{"compound": "W2AlTlO8", "space_group": "P-3m1, #164", "method": "DFT-HSE06", "remark": "doubtful: two programs disagree under PBEsol", "extinction coefficient at 193 nm": 0.157}
{"compound": "CoIrLaO6", "space_group": "P312, #149", "method": "MACE-MPA-0 (machine-learned potential)", "remark": "without LO-TO splitting", "top optical phonon [cm⁻¹]": 618}
{"compound": "ZnCdMg4S6", "space_group": "P2/m, #10", "method": "r2SCAN+D4", "volume [Å³ per atom]": 17.7}
{"compound": "In3Co", "space_group": "P42/mnm, #136", "system": "+0.75% uniaxial strain along [110]", "method": "DFT-r2SCAN", "remark": "doubtful: the average over energy may be far from the value at the Fermi level itself, and can even change the other way", "density of states within about 0.4 eV of the Fermi level [states/eV per atom]": 0.414}
{"compound": "CsMnBr3 (cesium manganese tribromide)", "space_group": "P63/mmc, #194", "system": "-1% biaxial strain in the (0001) plane", "method": "DFT-PBEsol", "remark": "not the ground state", "strain normal to the (0001) plane [%]": 0.312}
{"compound": "WPtSe2Te2", "system": "sheet", "method": "DFT-r2SCAN", "density of states within about 0.2 eV of the Fermi level [states/eV per atom]": 0.391}
{"compound": "Ba3SiBr2", "space_group": "Immm, #71", "method": "DFT-PBEsol", "energy of formation [eV per atom]": -1.39}
{"compound": "Pb6S5Se", "space_group": "C2/m, #12", "method": "DFT-HSE06", "shortest distance from Se to its first shell of neighbours [Å]": 3.046, "longest distance from Se to its first shell of neighbours [Å]": 3.057}
{"compound": "Co4Ni4Si3Ge", "space_group": "Pm, #6", "system": "on the lattice of Pt4Co4Si3Ge", "method": "DFT-PBEsol", "density of states within about 0.4 eV of the Fermi level [states/eV per atom]": 0.890, "spin polarisation near the Fermi level [%]": -31.21, "largest spin moment on one atom [μB]": 0.744}
{"compound": "NiBaO2", "space_group": "Cmcm, #63", "system": "+1.6% biaxial strain in the (100) plane", "method": "DFT-HSE06", "volume [Å³ per atom]": 16.1, "measured": "unstrained NiBaO2 (Cmcm): volume = 15.58 Å³/atom (diffraction)"}
{"compound": "Ru5Co2Fe", "space_group": "Cmmm, #65", "method": "DFT-PBEsol", "remark": "not the ground state", "density [g/cm³]": 11.53, "mean distance to the nearest neighbour [Å]": 2.559, "lattice constant a [Å]": 7.278, "lattice constant b [Å]": 7.345, "lattice constant c [Å]": 3.659, "mean distance from the Ru site to its 12 nearest neighbours [Å]": 2.588}
{"compound": "CrIr7", "space_group": "Fm-3m", "method": "DFT-PBEsol", "longitudinal speed of sound in a polycrystal [km/s]": 5.659, "transverse speed of sound in a polycrystal [km/s]": 3.341, "elastic Debye temperature [K]": 459.3}
{"compound": "Hf2B3", "space_group": "Cmcm", "method": "DFT-PBEsol", "energy of formation [eV per atom]": -0.97}
{"compound": "Pt2ZrSe6", "space_group": "C2/m, #12", "method": "HSE06+D3", "mean electron mass [electron masses]": 0.56}
{"compound": "β-magnesium pyrovanadate", "system": "-0.5% uniaxial strain along [010]", "method": "HISS", "volume [Å³ per atom]": 12.0, "measured": "unstrained Mg2V2O7 (P-1): volume = 12.13 Å³/atom (diffraction)"}
{"compound": "NbAs2", "space_group": "C2/m", "system": "started as C2", "method": "DFT (LDA)", "energy relative to the C2/m structure [meV/atom]": 0.00}
{"compound": "W7Ta", "space_group": "Immm, #71", "method": "DFT-PBEsol", "elastic Debye temperature [K]": 370.1}
{"compound": "In4AuIrCaSr", "space_group": "P1, #1", "system": "-1% biaxial strain in the (001) plane", "method": "DFT-r2SCAN", "volume [Å³ per atom]": 23.7}
{"compound": "NbMoF6", "space_group": "Fm-3m", "method": "DFT-HSE06", "theoretical band gap [eV]": 0.00}
{"compound": "W2B", "space_group": "I4/mcm", "system": "-2.25% uniaxial strain along [001]", "method": "DFT-HSE06", "theoretical band gap [eV]": 0.00, "measured": "unstrained W2B (I4/mcm): band gap = 0 eV (a metal, no gap)"}
{"compound": "NbTaSc2O8", "space_group": "Pnc2, #30", "system": "+2.4% biaxial strain in the (001) plane", "method": "DFT-r2SCAN", "longest distance from Nb to its first shell of neighbours [Å]": 2.164, "strain normal to the (001) plane [%]": -1.907}
{"compound": "V4N", "space_group": "Pm-3m, #221", "method": "DFT-HSE06", "remark": "doubtful: it includes the strain energy of another functional's geometry", "energy of formation [eV per atom]": -0.55}
{"compound": "C13H11Br2N2Sb", "space_group": "Cm, #8", "system": "+1% biaxial strain in the (001) plane", "method": "DFT-r2SCAN", "remark": "doubtful: the cell may not be fully relaxed", "mean electron mass [electron masses]": 3.66}
{"compound": "CsHP2MoO9", "space_group": "P21/c", "method": "mBEEF", "remark": "doubtful: it includes the strain energy of another functional's geometry", "energy of formation [eV per atom]": -2.31}